| Compound | Symmetry | System | Method | Remark | Result | experimental value |
|---|---|---|---|---|---|---|
| B5PAsSb3 | R3m | - | SevenNet-0 (machine-learned potential) | without LO-TO splitting | ω_max(Γ) 651 cm^-1 | - |
| ordered KNa0.5Li0.5Te | P-4m2 | - | optB88-vdW | - | V/N 32.3 Å³ per atom | - |
| Cs3K2AgSb2 | R-3m | (0001) biaxial strain, ε∥ = -4.5%, ε⊥ = 0 | r2SCAN+SOC | - | strain energy 24.42 meV/atom; ⟨σ∥⟩ (tension positive) -2.334 GPa | - |
| SrCa2LaNi | P4/mmm | - | vdW-DF-cx | without LO-TO splitting | ω_max(Γ) 200 cm^-1 | - |
| GdAuF6 | R-3 | - | HSE06 | - | maximum local spin moment 6.891 μ_B | - |
| CaSnTe2 | P4/mmm | - | PBEsol | - | lowest zone-center optical phonon frequency (negative if imaginary) 25.41 cm^-1 | - |
| ordered Al2Se1.5S1.5 | Cm | under uniaxial strain of -0.5% in the [001] direction | r2SCAN+D3(BJ) | - | strain energy 0.179 meV/atom; uniaxial stress (tension positive) -0.547 GPa | - |
| YTlS2 | C2/m | - | PBEsol | - | Debye temperature from elastic wave velocities 251.9 K | - |
| CaPtZn2 | P4/mmm | - | MACE-MPA-0 (machine-learned potential) | - | heat of formation -0.36 eV/atom | - |
| Mg2HfO4 | C2/m | ε_biax = -0.75% in the (100) plane | HSE06 | - | calculated energy band gap 5.57 eV | - |
| ZrSn2S2Se4 | P-3m1 | - | optB88-vdW | - | heat of formation -0.72 eV/atom | - |
| TiNbMoRu | F-43m | - | AM05 | - | average DOS within approximately ±0.2 eV of the Fermi level 0.755 states/eV per atom; Fermi-surface average of vF 4.145 10⁵ m/s | - |
| pyrite-type SnO2 | Pa-3 | - | HISS | - | V/N 10.7 Å³ per atom | SnO2 (P42/mnm): volume = 11.92 Å³/atom (diffraction) |
| ordered In0.6Ga0.2Al0.2N | R3m | - | r2SCAN | - | heat of formation -0.40 eV/atom | - |
| ordered YAl0.5Ga0.5WO6 | P-3 | - | r2SCAN | doubtful | reciprocal of the direction-averaged inverse hole effective mass 2.188 m_e | - |
| RbLi2F3 | Immm | - | LDA | without LO-TO splitting | ω_max(Γ) 525 cm^-1 | - |
| BaMgIn3 | I-4m2 | - | HSE06 | - | lowest zone-center optical phonon frequency (negative if imaginary) 48.62 cm^-1 | - |
| CaGeF6 | R-3 | - | HSEsol+SOC | doubtful | reciprocal of the direction-averaged inverse hole effective mass 7.417 m_e | - |
| TiPd2Sb | P4/mmm | - | HSE06 | - | heat of formation -0.66 eV/atom | - |
| Cs2TaSCl5 | I4mm | - | rev-vdW-DF2 | - | heat of formation -1.89 eV/atom | - |
| BaO2 | Cmcm | under uniaxial strain of -2.4% in the [010] direction | GAM | - | strain energy 0.422 meV/atom; uniaxial stress (tension positive) -0.120 GPa | - |
| Sn2Ge2SSe3 | Pm | - | rev-vdW-DF2 | without LO-TO splitting | ω_max(Γ) 231 cm^-1 | - |
| CoLi7 | I4/mmm | - | MACE-MPA-0 (machine-learned potential) | - | Voigt–Reuss–Hill shear modulus 7.85 GPa; E_Hill 20.95 GPa; C11 29.51 GPa; C12 14.39 GPa; C13 20.11 GPa; C33 22.23 GPa | - |
| TaW5 | Cmmm | under uniaxial strain of -2.4% in the [001] direction | HSE06 | - | average DOS within approximately ±0.2 eV of the Fermi level 0.258 states/eV per atom; strain energy 11.21 meV/atom; uniaxial stress (tension positive) -9.361 GPa | - |
| Pd2CoAu | P4/mmm | - | EAM (force field) | - | lowest zone-center optical phonon frequency (negative if imaginary) 80.59 cm^-1 | - |
| Ag3AsSe4 | P-43m | - | PET-OMAD-S (machine-learned potential) | - | polycrystalline longitudinal sound velocity 3.421 km/s; aggregate shear-wave velocity VS 1.350 km/s; Debye temperature from elastic wave velocities 155.2 K | - |
| W2Ni4Al3Ge3 | I4/mmm | - | PBEsol | - | average DOS within approximately ±0.4 eV of the Fermi level 0.530 states/eV per atom | - |
| Ag3InCu2Sn2 | Amm2 | in the Ag3AuCu2Sn2 lattice | HSE06 | - | calculated energy band gap 0.00 eV | - |
| InGaCdO4 | Imma | - | PBEsol | - | V/N 12.6 Å³ per atom | - |
| LaPtAsO | P4/nmm | - | PBEsol | - | V/N 18.1 Å³ per atom | - |
| MoNiGa | I4mm | - | r2SCAN+rVV10 | - | average DOS within approximately ±0.2 eV of the Fermi level 0.634 states/eV per atom; Fermi-surface average of vF 3.871 10⁵ m/s; ħω_p (directional average) 5.033 eV; bare in-plane plasma frequency ωp,ab 5.408 eV; c-axis Drude plasma frequency 4.182 eV; orientationally averaged ρλ figure of merit 9.582 10⁻¹⁶ Ω m² | - |
| NaSnN | P6_3mc | - | LDA | - | calculated energy band gap 1.11 eV | - |